HSE06 + a hydrogenic model with r2SCAN's band mass gives interstitial Cu in diamond-cubic Ge in Fd-3m (remark: an unsure finite-size correction; a lower state may be missing; spin-orbit coupling matters here, and is left out; too shallow, from the light mass at Γ; less sure for a partly filled d or f shell; this method missed its lab check) a (1+/0) thermodynamic transition level above the valence band edge of 0.76 eV and a (1+/0) thermodynamic transition level below the conduction band edge of 0.00 eV. When Ge (Fd-3m) is measured, the defect level above the valence band is 0.23 eV (for Cu, interstitial Cu, deep donor, level H3, p-type, DLTS).
B3LYP-D4/C-PCM with 12 explicit outer waters gives the [Al(HCO3)(OH)(H2O)4]⁺ cation in water (octahedral, singlet, ligand bound by 1 O, protonated at O; ligand, in any protonation state: carbonate) a mean Al–O_ligand bond distance of 1.886 Å, a mean Al–O(hydroxido) bond length of 1.821 Å, an Al–water bond distance (avg.) of 1.944 Å, a number of H-bonds donated to outer-shell waters of 9 and a number of H-bonds accepted from outer-shell waters of 4.
PBEsol on HSE06 geometries predicts that C_i in β-N4Si3 (charge +1, spin 1/2, about C1 symmetry, nucleus: Si with 4 N at 1.71 to 1.91 Å, 2.76 Å from the atom with the most spin) has a site spin magnetisation (Voronoi-cell integration) of 0.024 electrons.
r2SCAN predicts that an In atom (neighbours O at 2.01, 2.05, 2.08, 2.26 and 2.34 Å; nearest metal In at 3.27 Å; 2.51 Å from the defect) at an O vacancy (charge +2; the missing O was bonded to 3 In and 1 Zn; nearest metals In at 2.5 Å, In at 2.5 Å, In at 2.6 Å, Zn at 2.7 Å and In at 3.3 Å) in In-Ga-Zn oxide (amorphous, 10:1:1 metal atomic ratio) (remark: such values missed their lab check, which had only other elements; a learned potential made the glass; the sign means little, as η is near 1) has a ¹¹⁵In C_Q of -272 MHz and an EFG tensor asymmetry of 0.98.
HSE06 gives N_i in 4H-CSi (4H polytype, charge +2, spin 1/2, about Cs symmetry, nucleus: Si with 4 C at 1.84 to 1.90 Å, 2.65 Å from the atom with the most spin) a site spin magnetisation (Voronoi-cell integration) of 0.058 electrons, a Ns↑ − Ns↓ in the atom's PAW sphere of 0.005 electrons, an integrated p spin density inside the atomic PAW sphere of 0.038 electrons and a d-projected spin magnetization within the atom's PAW sphere of 0.009 electrons.
RPBE ΔSCF on r2SCAN+rVV10 geometries predicts that an In atom (in CH3In; bonded to C, and to 3 Cu of the surface) of reacted InMe3 (split into CH3In (on Cu) and 2 × CH3 (on Cu)) on bare (111)-oriented copper surface (surface concentration Γ = 1.14 nm⁻²) (remark: not checked against measurements; other products may be lower) has a core-level In 3d5/2 binding-energy shift (relative to In bonded to 3 C in gaseous InMe3, after adding the adsorbate-free surface's work function) of -1.67 eV.
HSE06 gives a vacancy of N in Si2N2O in Cmc21 (charge 0, spin 1/2, about C1 symmetry, nucleus: Si with 1 O at 1.62 Å and 3 N at 1.72 to 1.73 Å, 3.04 Å from the atom with the most spin) (remark: a lower, rearranged state exists; the state is in doubt) a site spin magnetisation (Voronoi-cell integration) of 0.009 electrons, a Ns↑ − Ns↓ in the atom's PAW sphere of 0.003 electrons, an integrated p spin density inside the atomic PAW sphere of 0.004 electrons and a d-projected spin magnetization within the atom's PAW sphere of 0.001 electrons.
r2SCAN+rVV10//rev-vdW-DF2 gives scission of surface-bound Mo(C6H6)(CO) into surface-bound Mo(C6H6) and CO on Mo(110) predosed with O to 8.0 atoms/nm² (in-plane cell area 1.12 nm²) (remark: this method puts whole depositions too far uphill; the layer rearranges into a higher form than its reference, and a lower one may exist) a reaction energy for separately adsorbed reactants and products of 0.55 eV.
DD-RSH-CAM gives Fe_i in ordered Ge0.25Si0.75 in P-4m2, tetragonal (alloy with ordered site occupancies) (remark: a lower state may be missing; a charge may not be stable; this method missed its lab check on levels) a ZPL energy for electron capture by the +2 charge state of 0.72 eV, a Franck–Condon shift for electron capture at charge +2 of 0.08 eV, a mean phonon energy Eph for capture of an electron by the +2 charge state of 33 meV, a S (Huang–Rhys, lower bound) for e⁻ capture at q = +2 of 2.3, a configuration-coordinate crossing-point barrier for electron capture by the +2 charge state of 1.37 eV and an emission peak energy for radiative electron capture in charge state +2 of 0.65 eV.
RPBE on r2SCAN+rVV10 geometries gives one Ti atom on free-standing pristine monolayer 1H-MoSe2 (remark: not checked against measurements; a trap on the path costs more to leave; assumes that the spin changes freely) a barrier to cross the sheet from its landing position of 0.68 eV.
r2SCAN predicts that Ni3Ta in Pmmn, orthorhombic (a < c < b) has a lattice parameter a of 4.207 Å, a unit-cell parameter b of 5.060 Å and a unit-cell parameter c of 4.506 Å. Experiment gives Ni3Ta (Pmmn) a = 4.24, b = 5.1, c = 4.52 Å (diffraction, on the paper's own axes).
r2SCAN+rVV10 predicts that the reaction thiophene → C4H3S* + H* (by C-H scission, on the surface's metal atoms) on clean TiN(100) (A = 1.16 nm² per cell) has a dTS(C–H) of the bond cleaved in the reaction of 1.69 Å, a lower bound for the imaginary normal-mode frequency of the first-order saddle point of 683 cm⁻¹ and a zero-point energy of the transition state less that of the separated reactants of -0.20 eV.
r2SCAN on r2SCAN+rVV10 geometries gives the adsorbed product of the step O-WF5* + H2O → O-WF4(OH)* + HF (earlier: WF6 binds at O-H and loses F as HF) on a-InGaZnO4 (6.9 OH/nm²) (surface concentration Γ = 0.86 nm⁻²) (remark: one small patch, and a learned potential made the glass; the surface is metastable, as it has a lower form; the product may have lower forms) an adsorbate-induced vacuum level shift relative to the adsorbate-free surface of 0.33 eV.
r2SCAN+rVV10 predicts that the reaction HCl(g) → HCl(surface, split or whole) on rearranged form of hydroxylated hexagonal La2O3(0001), with OH, after adsorbing 6.7 HCl per nm² (1.20 nm² cell) (remark: not checked against measurements; a rebuilt layer, which a real surface needn't reach) has an average ΔE of reaction over the coverage range from zero to the present coverage of -1.99 eV and an average ΔE of reaction over the coverage range from 5.0 per nm² to the present coverage of -2.03 eV.
DD-PBE0 on r2SCAN geometries predicts that an Al atom dissolved interstitially in amorphous TeO2 (in charge state +3, mean value across supercells) (remark: not checked against measurements; a learned potential made the glass; a saddle is unconfirmed; a lower path may be missing) has a migration barrier over 10 Å from the lowest-energy site of 3.00 eV.
r2SCAN with HSE06 band edges predicts that As on Al's site in YAl3N4 in Cm (an ordered alloy, on the 2a site with 4 N neighbours at a mean 1.96 Å) (remark: the host's gap may be too narrow) has a (2+/0) thermodynamic transition level above the valence band edge of 1.88 eV, a (2+/0) thermodynamic transition level below the conduction band edge of 1.83 eV, a (0/2-) thermodynamic transition level above the valence band edge of 2.91 eV and a (0/2-) thermodynamic transition level below the conduction band edge of 0.80 eV.
HSE06 gives a Si DB (Ge, O and Si back bonds) + S near the interface of HfO2/SiO2 with Si0.75Ge0.25(001) pseudomorphic to Si (0.6 Å into the Si0.75Ge0.25 from interface 1, its upper (001) face against SiO2) (remark: one site in one model; shallow levels aren't counted; a lower structure may be missing; the passivant also bonds to other atoms; the defect moves or rebonds away from this site) a most stable defect charge state with the Fermi energy at the valence-band maximum of Si0.75Ge0.25 of 1 e and a favored charge state under n-type-limit conditions, EF = EC of Si0.75Ge0.25 of -1 e.
r2SCAN gives Pnma Rh2Si(010) under a thin melt-quenched TiN layer (layer areal density 45 atoms/nm², average of 2 samples, 80 Å² in-plane cell) (remark: a learned potential made the layer) a d_Rh-N (mean, added atom–substrate bonds) of 2.15 Å, a d_Rh-Ti (mean, added atom–substrate bonds) of 2.91 Å and a d_Si-Ti (mean, added atom–substrate bonds) of 2.81 Å.
a collision-limit estimate on ωB97M(2)//PBE0-D3(BJ) predicts that the gas-phase reaction Ti(NEtMe)(OMe)3 → Ti(OMe)3 + NEtMe (remark: not checked against measurements) has a log10 k∞ (s⁻¹), upper bound, 200 °C of -11.2, a log10 k∞ (s⁻¹), upper bound, 300 °C of -5.5 and a log10 k∞ (s⁻¹), upper bound, 400 °C of -1.5.
r2SCAN gives one additional O atom incorporated in an amorphous W2C matrix (ensemble average over cells) (remark: not checked against measurements; an unconverged hop may be higher; a learned potential made the glass) a zero-point correction to the activation energy of permeation (from triplet O2 gas) of 0.03 eV and a zero-point correction to the activation energy of diffusion of -0.02 eV.
PBEsol predicts that site-exchange disorder in AlRu in Pm-3m, cubic (long-range order parameter S = 0.51, with 1 fully ordered and 0 fully disordered) has a calculated density of 7.80 g/cm³ and a (V − V_perfect)/V_perfect at equal number of lattice sites (uncertainty ≥ 0.5 pp) of 3.4 %.
r2SCAN+rVV10 predicts that the reaction Al-O + NH3 → Al-NH2 + H-O of one molecule with one Al-O bond in amorphous HfAl2O5 (at one 1.82 Å bond picked as typical, with the attacked Al bonded to 5 O, and the leaving O to 3 Al at angles of 98° and 132° to the bond, at the transition state) (remark: a learned potential made the glass; other bonds change too; the attacked bond doesn't fully break) has a Bader charge on the attacked Al atom of 2.51 e, a leaving O Bader charge of -1.57 e, a Bader charge on the N atom of the molecule of -1.50 e and a Bader charge on the transferred H atom of 0.54 e.
r2SCAN+rVV10 predicts that trimethyl(pyrrolidino)silane adsorbed on Si(100)-(2×1), with one Cl on each dimer atom (molecular adsorption, coverage 0.85 nm⁻²) has a net charge of the adsorbed species by Bader partitioning of 0.04 e and an adsorption-induced vacuum level shift of -0.18 eV.
PW6B95-D3(BJ)//ωB97X-D3(BJ) gives the reactant complex (RC) for the ligand-exchange reaction Al(CH3)2Cl + AlI3 → Al(CH3)ClI + Al(CH3)I2 in the gas phase (spin singlet) (remark: not checked against measurements) an enthalpy change from the free reactants at 298 K of -123.7 kJ mol⁻¹.